{"compound": "rhombohedral Ga2BaB2Se7", "space_group": "#155", "method": "r2SCAN", "formation energy [eV/atom]": -0.62}
{"compound": "hexagonal Co6HfGe6", "space_group": "#191", "method": "LDA", "remark": "doubtful: it includes the strain energy of another functional's geometry", "formation energy [eV/atom]": -0.43}
{"compound": "SrCu", "space_group": "P63/mmc", "method": "r2SCAN", "formation energy [eV/atom]": -0.08}
{"compound": "rhombohedral Sb2Te3", "space_group": "#167", "expt.": "Sb2Te3 (R-3m): formation enthalpy -58.9 kJ/mol (at 298 K, by electromotive force measurements)", "method": "PBEsol", "formation energy [eV/atom]": 0.00}
{"compound": "hexagonal AlNb5C2", "space_group": "#187", "method": "vdW-DF2", "formation energy [eV/atom]": -0.39}
{"compound": "orthorhombic Au3AgNb6", "space_group": "#38", "method": "HSE06", "formation energy [eV/atom]": -0.12}
{"compound": "HgGe3C2", "space_group": "P3m1", "method": "PBEsol", "formation energy [eV/atom]": 0.94}
{"compound": "octafluoronaphthalene (C10F8)", "method": "rVV10", "formation energy [eV/atom]": -0.83}
{"compound": "RhIn2", "space_group": "Fmmm", "method": "r2SCAN", "formation energy [eV/atom]": -0.41}
{"compound": "IrAgCoCu", "space_group": "P3m1", "method": "r2SCAN", "formation energy [eV/atom]": 0.16}
{"compound": "Mg2Zn3Se5", "space_group": "Imm2", "method": "r2SCAN", "formation energy [eV/atom]": -1.09}
{"compound": "Mn3Ga", "space_group": "Fm-3m", "method": "BEEF-vdW", "remark": "not the ground state; doubtful", "formation energy [eV/atom]": 0.00}
{"compound": "cubic Ir7Ta", "space_group": "#225", "method": "LDA", "remark": "doubtful: it includes the strain energy of another functional's geometry", "formation energy [eV/atom]": -0.28}
{"compound": "orthorhombic CdAg2GeSe2Te2", "space_group": "#42", "method": "PBEsol", "formation energy [eV/atom]": -0.16}
{"compound": "monoclinic V2Ca3O8", "space_group": "#5", "expt.": "V2Ca3O8 (R3c): formation enthalpy -3782.5 kJ/mol (298 K)", "method": "AM05", "remark": "doubtful: it includes the strain energy of another functional's geometry", "formation energy [eV/atom]": -2.90}
{"compound": "trigonal Pt7Co2", "space_group": "#162", "method": "r2SCAN", "formation energy [eV/atom]": -0.11}
{"compound": "CaNb2O6", "space_group": "P4/mmm", "expt.": "CaNb2O6 (Pbcn): formation enthalpy -2675.2 kJ/mol (298 K)", "method": "r2SCAN", "formation energy [eV/atom]": -3.11}
{"compound": "trigonal Fe3PdPt2", "space_group": "#156", "method": "r2SCAN+rVV10", "remark": "doubtful: it includes the strain energy of another functional's geometry", "formation energy [eV/atom]": -0.11}
{"compound": "orthorhombic In7P3AsSb3", "space_group": "#44", "method": "OFR2", "remark": "doubtful: it includes the strain energy of another functional's geometry", "formation energy [eV/atom]": -0.03}
{"compound": "trigonal TiHfAsSb", "space_group": "#156", "system": "ordered, space group P3m1, 12% unlike pairs", "method": "r2SCAN", "formation energy [eV/atom]": -0.80}
{"compound": "tetragonal Ga3Ag4MgCa2", "space_group": "#115", "method": "PBEsol", "formation energy [eV/atom]": -0.30}
{"compound": "tetragonal Fe2LaC2", "space_group": "#139", "method": "RPA@r2SCAN", "remark": "doubtful: it includes the strain energy of another functional's geometry", "formation energy [eV/atom]": -0.13}
{"compound": "CsK5P2", "space_group": "P3m1", "method": "HSE06", "formation energy [eV/atom]": -0.21}
{"compound": "orthorhombic SnAg5Ca5Li", "space_group": "#44", "method": "MACE-MPA-0 (machine-learned potential)", "formation energy [eV/atom]": -0.35}